Within DFT (PBEsol), ZrSiS (P4/nmm) (remark: without LO-TO splitting) is found to have a top zone-centre optical mode of 367 cm^-1. In experiments on it, the highest zone-centre phonon is 347 cm⁻¹ (tetragonal PbFCl-type, single crystal, 300 K, Raman spectroscopy).

Within DFT (PBEsol), cubic ZrO2 (Fm-3m) is found to have an average electron effective mass of 0.75 m0.

ZrMoSi<sub>4</sub> (P2) (+0.8% strain applied along the [001] axis) was studied in revTPSS, where its average DOS within approximately ±0.4 eV of the Fermi level equals 0.312 states/eV per atom.

Within DFT (PBE), Heusler MnCo2Sb (Fm-3m) is found to have a net magnetic moment μ of 1.5 μ_B/atom.

Ni<sub>3</sub>Al<sub>4</sub> (C2/m) (-2.4% strain applied along the [100] axis) was studied in EAM (force field), where its strain energy per atom equals 3.053 meV per atom and its uniaxial stress (tension positive) equals -2.737 GPa.

Within DFT (PBE), ordered In<sub>0.5</sub>Ga<sub>1.5</sub>NAs (Pm) is found to have a smallest first-neighbour distance of indium of 2.291 Å and a largest In–ligand distance in the first coordination shell of 2.665 Å.

Ba<sub>3</sub>HfTi<sub>2</sub>O<sub>9</sub> (Pmm2) was studied in DFT (LDA), where its calculated VBM–CBM gap equals 2.1 eV.

Within SevenNet-l3i5 (machine-learned potential), Mg<sub>2</sub>PtPd (Fm-3m) (+1% [111] uniaxial strain, lateral dimensions fixed) is found to have a strain energy per atom of 0.792 meV per atom and a uniaxial stress (tension positive) of 1.543 GPa.

antifluorite Mg<sub>2</sub>Sn (Fm-3m) was studied in DFT (PBEsol), where its mean atomic volume equals 25 Å^3/atom. Experiment gives Mg2Sn (Fm-3m) a volume of 25.80 Å³/atom (diffraction).

Within DFT (PBE), NaInO<sub>2</sub> (R-3m) (pressurized to 5 GPa) is found to have an a-axis lattice constant of 3.238 Å, a lattice parameter c of 16.21 Å, a density of 5.747 g/cm^3, a mean nearest-neighbour distance of 2.260 Å, a smallest first-neighbour distance of sodium of 2.412 Å and a largest Na–ligand distance in the first coordination shell of 2.412 Å. When NaInO2 (rhombohedral delafossite, R-3m) at ambient pressure is measured, a = 3.235 Å (hexagonal setting).

Within LDA (VWN), InBSb<sub>2</sub> (Pmma) is found to have an average DOS within approximately ±0.2 eV of the Fermi level of 0.320 states/eV per atom.

Y<sub>3</sub>AlO<sub>6</sub> (Cm) was studied in DFT (PBE), where its density equals 4.503 g/cm^3, its mean nearest-neighbour distance equals 2.025 Å, its a-axis lattice constant equals 13.38 Å, its unit-cell edge length b equals 3.496 Å, its lattice parameter c equals 6.156 Å and its lattice parameter β (conventional cell) equals 93.19 °.

γ-Si<sub>3</sub>N<sub>4</sub> (Fd-3m) (-0.75% equibiaxial strain in (001)) was studied in DFT (PBEsol), where its strain energy per atom equals 1.757 meV per atom and its average in-plane stress (σ<sub>xx</sub> + σ<sub>yy</sub>)/2 (tensile > 0) equals -4.555 GPa.

Pt<sub>3</sub>Hg (Pm-3m) (+1.6% equibiaxial strain in (111)) was studied in WC, where its average DOS within approximately ±0.2 eV of the Fermi level equals 0.990 states/eV per atom and its Fermi-surface average of v<sub>F</sub> equals 3.841 10⁵ m/s.

Within DFT (PBE), SrZrPd<sub>4</sub>Ga<sub>4</sub> (P4mm) (-1.5% equibiaxial strain in (001)) is found to have a mean atomic volume of 19 Å^3/atom.

Within PET-OMAD-S (machine-learned potential), thortveitite-type In<sub>2</sub>Si<sub>2</sub>O<sub>7</sub> (+1.5% equibiaxial strain in (100)) is found to have a mean atomic volume of 12 Å^3/atom. Measurements on unstrained In2Si2O7 (C2/m) find a volume of 11.89 Å³/atom (300 K, diffraction).

Within revPBE, Nb is found to have an average DOS within approximately ±0.2 eV of the Fermi level of 1.535 states/eV per atom and a Fermi-surface average of v<sub>F</sub> of 5.542 10⁵ m/s.

CaPbHf<sub>2</sub>O<sub>6</sub> (P4/mmm) was studied in SevenNet-l3i5 (machine-learned potential), where its elastic stiffness constant C<sub>44</sub> equals 61.21 GPa, its Poisson's ratio (Hill) equals 0.286, its polycrystalline longitudinal sound velocity equals 5.799 km/s, its transverse sound velocity v<sub>t</sub> of the polycrystalline aggregate equals 3.175 km/s and its θ<sub>D</sub>^el equals 436.4 K.

Within Tersoff (force field), ordered Ge<sub>0.125</sub>Si<sub>0.875</sub> (P-43m) (+1% strain applied along the [111] axis) (remark: without LO-TO splitting) is found to have a top zone-centre optical mode of 525 cm^-1.

Within GLLB-SC, Si<sub>2</sub>As<sub>3</sub>PO<sub>14</sub> (P1) (+2% equibiaxial strain in (001)) is found to have a calculated VBM–CBM gap of 4.8 eV.

Within DFT (r2SCAN), NbOsO<sub>4</sub> (Cmmm) (+2% strain applied along the [100] axis) (remark: doubtful) is found to have a lattice parameter c of 2.830 Å.

Within HSE06@PBE, Ga<sub>3</sub>Al<sub>3</sub>P<sub>2</sub>As<sub>4</sub> (P3m1) (shear strain of +1.12% between the [1-100] and [0001] directions) is found to have a calculated VBM–CBM gap of 1.8 eV.

ordered W<sub>0.5</sub>Mo<sub>0.5</sub>S<sub>1.25</sub>Se<sub>0.75</sub> (P3m1) was studied in vdW-DF-cx, where its calculated VBM–CBM gap equals 0.5 eV.

pyrite-type FeTe<sub>2</sub> was studied in rev-vdW-DF2 (remark: doubtful), where its calculated VBM–CBM gap equals 0.0 eV. In the lab, FeTe2 (marcasite, Pnnm) shows a band gap of 0.92 eV (polycrystal, thermal gap, from data above 600 K).